First-principles data

Task: estimate the r2SCAN meta-GGA result for Cd₅S₂Se₂Te in R3m, rhombohedral (remark: doubtful).
Answer: lattice thermal conductivity in the c direction at 300 K 3.195 W m⁻¹ K⁻¹

Q: What does r2SCAN meta-GGA give for Cd4HgS5 in R3m (remark: doubtful: two programs disagree under PBEsol)?
A: The lattice thermal conductivity in the c direction at 300 K is 1.501 W m⁻¹ K⁻¹.

Task: estimate the DFT (PBEsol) result for CdZn2S3 in P63mc (remark: doubtful).
Answer: lattice thermal conductivity in the c direction at 300 K 8.632 W m⁻¹ K⁻¹

Task: estimate the DFT (PBEsol) result for Mg₂Zn₃Se₄Te in R3m, rhombohedral (remark: doubtful).
Answer: lattice thermal conductivity in the c direction at 300 K 3.142 W m⁻¹ K⁻¹

Task: estimate the DFT (PBEsol) result for InGa₂AlP₄ in R3m, rhombohedral (remark: doubtful).
Answer: lattice thermal conductivity in the c direction at 300 K 18.90 W m⁻¹ K⁻¹

Q: What does DFT (PBEsol) give for rhombohedral BiAlO₃ (remark: doubtful: two programs disagree under PBEsol)?
A: The lattice thermal conductivity in the c direction at 300 K is 5.116 W m⁻¹ K⁻¹.

Task: estimate the r2SCAN+D3(BJ) result for β-MgCl2 in P-3m1 (remark: doubtful: two programs disagree under rev-vdW-DF2).
Answer: lattice thermal conductivity in the c direction at 300 K 1.673 W m⁻¹ K⁻¹

Task: estimate the r2SCAN meta-GGA result for InGaAl3N5 in R3m (remark: doubtful).
Answer: lattice thermal conductivity in the c direction at 300 K 27.29 W m⁻¹ K⁻¹

Q: What does r2SCAN meta-GGA give for AlB₂N₂P in I-4m2, tetragonal (-1.5% uniaxial strain along [110]) (remark: doubtful)?
A: The lattice thermal conductivity in the c direction at 300 K is 37.85 W m⁻¹ K⁻¹.

Q: What does r2SCAN meta-GGA give for MgCdHg2Te4 in P-42m (remark: doubtful)?
A: The lattice thermal conductivity in the c direction at 300 K is 0.872 W m⁻¹ K⁻¹.

Task: estimate the r2SCAN meta-GGA result for In6P5As in P-4m2 (remark: doubtful).
Answer: lattice thermal conductivity in the c direction at 300 K 28.95 W m⁻¹ K⁻¹

Task: estimate the r2SCAN+D3(BJ) result for ordered Hf₀.₅Zr₀.₅S₂ in P-3m1, trigonal (1 + 1 superlattice) (remark: doubtful: two programs disagree under rev-vdW-DF2).
Answer: lattice thermal conductivity in the c direction at 300 K 1.493 W m⁻¹ K⁻¹

Q: What does DFT (PBEsol) give for ordered Cd₀.₅Hg₀.₅S in P3m1, trigonal (1 + 1 superlattice) (remark: doubtful)?
A: The lattice thermal conductivity in the c direction at 300 K is 2.228 W m⁻¹ K⁻¹.

Q: What does DFT (PBEsol) give for YAlCO in P6₃mc, hexagonal (remark: doubtful)?
A: The lattice thermal conductivity in the c direction at 300 K is 20.23 W m⁻¹ K⁻¹.

Task: estimate the DFT (PBEsol) result for BeZnSe₂ in I-42d, tetragonal (remark: doubtful: two programs disagree under PBEsol).
Answer: lattice thermal conductivity in the c direction at 300 K 17.31 W m⁻¹ K⁻¹

Task: estimate the rVV10 result for 3R-MoSe2 in R3m (remark: doubtful).
Answer: lattice thermal conductivity in the c direction at 300 K 3.195 W m⁻¹ K⁻¹
As measured, MoSe2 (P63/mmc) has a thermal conductivity of 2.5 W/(m K) (along c, 295 K, time-domain thermoreflectance).

Q: What does r2SCAN meta-GGA give for Ga₂Al₄P₃Sb₃ in P3m1, trigonal (remark: doubtful)?
A: The lattice thermal conductivity in the c direction at 300 K is 11.09 W m⁻¹ K⁻¹.

Q: What does rev-vdW-DF2 give for BTe in P-3m1, trigonal (remark: doubtful: two programs disagree under rev-vdW-DF2)?
A: The lattice thermal conductivity in the c direction at 300 K is 2.761 W m⁻¹ K⁻¹ and the Tr(κL)/3 at 300 K with zero isotopic mass variance is 61.01 W m⁻¹ K⁻¹.

Task: estimate the r2SCAN meta-GGA result for HgZn₃S₃Se in P3m1, trigonal (remark: doubtful).
Answer: lattice thermal conductivity in the c direction at 300 K 1.326 W m⁻¹ K⁻¹

Task: estimate the r2SCAN+rVV10 result for AlBN2 in Pm (at 10 GPa) (remark: doubtful: two programs disagree under rev-vdW-DF2).
Answer: lattice thermal conductivity in the c direction at 300 K 136.1 W m⁻¹ K⁻¹

Task: estimate the DFT (PBEsol) result for Mg2CdO3 in P-3m1 (remark: doubtful).
Answer: lattice thermal conductivity in the c direction at 300 K 7.004 W m⁻¹ K⁻¹

Q: What does r2SCAN meta-GGA give for Ga₂B₂P₃Sb in R3m, rhombohedral (remark: doubtful)?
A: The lattice thermal conductivity in the c direction at 300 K is 22.24 W m⁻¹ K⁻¹.

Q: What does DFT (PBEsol) give for In₇PAs₆ in R3m, rhombohedral (remark: doubtful)?
A: The lattice thermal conductivity in the c direction at 300 K is 18.20 W m⁻¹ K⁻¹.

Q: What does DFT (PBEsol) give for InGa₂AlSb₄ in P3m1, trigonal (remark: doubtful)?
A: The lattice thermal conductivity in the c direction at 300 K is 8.898 W m⁻¹ K⁻¹.

Task: estimate the DFT (PBEsol) result for Mg3BN3 in P4/mmm (-2% biaxial strain in the (001) plane) (remark: doubtful: two programs disagree under PBEsol).
Answer: lattice thermal conductivity in the c direction at 300 K 14.79 W m⁻¹ K⁻¹

Task: estimate the rev-vdW-DF2 result for rhombohedral WS₂ (remark: doubtful: two programs disagree under rev-vdW-DF2).
Answer: lattice thermal conductivity in the c direction at 300 K 3.269 W m⁻¹ K⁻¹
When WS2 (P63/mmc) is measured, the thermal conductivity is 2.9 W/(m K) (along c, 295 K, frequency-domain thermoreflectance).

Task: estimate the DFT (PBEsol) result for Zn5SSe4 in R3m (remark: doubtful).
Answer: lattice thermal conductivity in the c direction at 300 K 12.15 W m⁻¹ K⁻¹

Q: What does r2SCAN meta-GGA give for GaAl₂BSb₄ in P3m1, trigonal (remark: doubtful; metallic, and in good metals electrons carry most of the heat; the lattice part leaves out scattering by electrons, so may be too high)?
A: The lattice thermal conductivity in the c direction at 300 K is 14.39 W m⁻¹ K⁻¹.

Task: estimate the r2SCAN meta-GGA result for MgZn₅S₅Se in P3m1, trigonal (remark: doubtful).
Answer: lattice thermal conductivity in the c direction at 300 K 9.139 W m⁻¹ K⁻¹

Q: What does DFT (PBEsol) give for InGa₄AlSb₆ in P3m1, trigonal (remark: doubtful)?
A: The lattice thermal conductivity in the c direction at 300 K is 7.549 W m⁻¹ K⁻¹.

Q: What does DFT (PBEsol) give for RbNaLi₂Te₂ in P4mm, tetragonal (remark: doubtful)?
A: The lattice thermal conductivity in the c direction at 300 K is 0.536 W m⁻¹ K⁻¹.

Task: estimate the rev-vdW-DF2 result for BSe in R-3m, rhombohedral (-0.8% biaxial strain in the (0001) plane) (remark: doubtful: the cell may not be fully relaxed).
Answer: lattice thermal conductivity in the c direction at 300 K 3.010 W m⁻¹ K⁻¹